Computed values

crystal & space group & case & method & remark & result & measured \\
\hline
orthorhombic LaSe2 (lanthanum diselenide) & Pma2, #28 & - & r2SCAN & - & volume per atom 26.2 A^3/atom & - \\
orthorhombic ordered Ga0.6Al0.4As0.2Sb0.8 & Imm2, #44 & - & PBEsol & - & bulk modulus K 55 GPa & - \\
orthorhombic ordered BeZnS0.5Te1.5 & Pmm2, #25 & - & PBEsol & - & directional harmonic mean hole mass ⟨1/mh*⟩⁻¹ 0.283 m₀; Voigt–Reuss–Hill shear modulus 32.74 GPa; VRH Young's modulus 83.30 GPa; ν (Hill average) 0.272; aggregate compressional wave velocity VP 4.499 km s⁻¹ & - \\
tetragonal CaCdO2 & P4/mmm, #123 & - & HSE06 & - & calculated minimum vertical band gap 2.782 eV & Cd0.5Ca0.5O (alloy, Fm-3m): optical gap 2.83 eV \\
trigonal Al3AsSb2 & P3m1, #156 & under 1 GPa & r2SCAN & - & lowest q = 0 optical phonon frequency ν_opt (minus sign if imaginary) 49.39 cm⁻¹; lattice thermal conductivity at 300 K, averaged over x, y and z 39.20 W/m-K; phonon thermal conductivity perpendicular to the c-axis at 300 K 41.45 W/m-K; c-axis lattice thermal conductivity at 300 K 34.71 W/m-K; isotopically pure lattice thermal conductivity κ_pure at 300 K, averaged over x, y and z 40.11 W/m-K & - \\
trigonal Y3PdAg2 & P-3m1, #164 & - & PET-OMAD-S (machine-learned potential) & - & ΔHf -0.52 eV atom⁻¹ & - \\
monoclinic K3GeSe3 & C2/m, #12 & ε_biax = -3.6% in the (010) plane, all other strains zero & evGW@r2SCAN & - & calculated minimum vertical band gap 4.239 eV & - \\
monoclinic Ba2N2Te & C2/m, #12 & - & HSE06 & - & θD from elastic constants 206.2 K & - \\
tetragonal Mo2IrSi3 & P4/mmm, #123 & - & PET-OMat-S (machine-learned potential) & - & ΔHf -0.23 eV atom⁻¹ & - \\
rhombohedral ZnY2GeO6 & R-3, #148 & - & PBEsol & - & effective mass of electrons 0.49 m₀ & - \\
zinc-blende silver(I) bromide & - & - & PBEsol & - & ν (Hill average) 0.448; aggregate compressional wave velocity VP 2.790 km s⁻¹; polycrystalline transverse sound velocity 0.861 km s⁻¹; θD from elastic constants 95.11 K & AgBr (Fm-3m): longitudinal speed of sound 2.9 km/s; AgBr (NaCl type, Fm-3m): Poisson's ratio 0.397 (polycrystal, Voigt average from single-crystal elastic constants), Debye temperature 137 K (from elastic constants) \\
tetragonal MnFeZn4 & P4/mmm, #123 & uniaxial [100] strain of -0.8% & PBEsol & - & magnetic moment per atom 0.80 Bohr magnetons per atom & - \\
HfZrCSe & R3m & - & SevenNet-0 (machine-learned potential) & - & C44 50.47 GPa; ν (Hill average) 0.298; aggregate compressional wave velocity VP 4.970 km s⁻¹; polycrystalline transverse sound velocity 2.668 km s⁻¹; θD from elastic constants 349.6 K & - \\
orthorhombic CaLuGaSi & Amm2, #38 & - & PBEsol & - & aggregate compressional wave velocity VP 4.698 km s⁻¹; polycrystalline transverse sound velocity 2.827 km s⁻¹; θD from elastic constants 332.0 K & - \\
KMgRhH6 & F-43m & - & mBEEF & - & ΔHf -0.24 eV atom⁻¹ & - \\
cubic InNiSb & F-43m, #216 & - & LDA & - & ΔHf -0.13 eV atom⁻¹ & - \\
monoclinic ordered Cd0.5Hg0.5PbS1.5Se0.5 & Pm, #6 & - & HSE06 & - & calculated electronic band gap 2.06 eV & - \\
MoSiC2 & R3m & - & r2SCAN & - & volume per atom 11.6 A^3/atom & - \\
B4 magnesium selenide & - & ε_biax = +3.6% in the (11-20) plane, all other strains zero & HSE06 & - & calculated minimum vertical band gap 3.282 eV & unstrained MgSe (zincblende, F-43m): band gap 4.0 eV \\
tetragonal FeCo2AlC & P4/mmm, #123 & +2% isotropic strain within the (100) plane & WC & - & density of states N(E) averaged over approximately EF ± 0.2 eV 0.755 states/eV per atom; DOS spin polarization near EF -39.20 %; maximum spin magnetic moment on a single atom 0.789 μ_B & - \\
ZrIrCoAl & F-43m & -1.2% biaxial strain in the (001) plane & WC & - & calculated electronic band gap 0.00 eV & - \\
orthorhombic KAgCu2Br4 & I222, #23 & - & PET-OMat-S (machine-learned potential) & without LO-TO splitting & highest Γ-point phonon frequency 291 cm⁻¹ & - \\
tetragonal Hf4MoPd & P4/mmm, #123 & - & PBEsol & - & bulk modulus K 144 GPa & - \\
cubic Rb3VO4 (rubidium orthovanadate) & P-43m, #215 & - & r2SCAN & - & effective mass of electrons 0.83 m₀ & - \\